Calculated properties

Compound & Space group & Case & Method & Result & experiment \\
\hline
Y$_{2}$Mo$_{3}$O$_{12}$ & Pba2 & - & DFT-HSE06 & average volume per atom 17 Å^3/atom & volume = 16.54 Å³/atom (293 K, diffraction) \\
Ho$_{3}$Rh$_{2}$In$_{4}$ & P$\bar{6}$ & temperature: 300 & self-consistent phonons (a learned potential corrected by r2SCAN+rVV10, on DFT's structure as the potential relaxed it when warm) & SCPH lowest static phonon frequency of the superlattice at 300 K with an interatomic potential corrected to the r2SCAN level 30 cm⁻¹; lowest cell-doubling ω$_{static}$ (SCPH, 300 K, r2SCAN-corrected MLP) 35 cm⁻¹; static SCPH frequency of the lowest zone-center optical mode at 300 K using an r2SCAN-corrected MLIP 73 cm⁻¹; lattice anharmonicity σ for thermal plus zero-point displacements at 300 K by SCPH with an r2SCAN-corrected machine-learning force field 0.21; equilibrium volume at 300 K (SCPH, r2SCAN-corrected MLIP) 21.95 Å^3/atom; SCPH phonon free energy at 300 K using a machine-learned potential corrected to r2SCAN -52.4 meV atom⁻¹ & - \\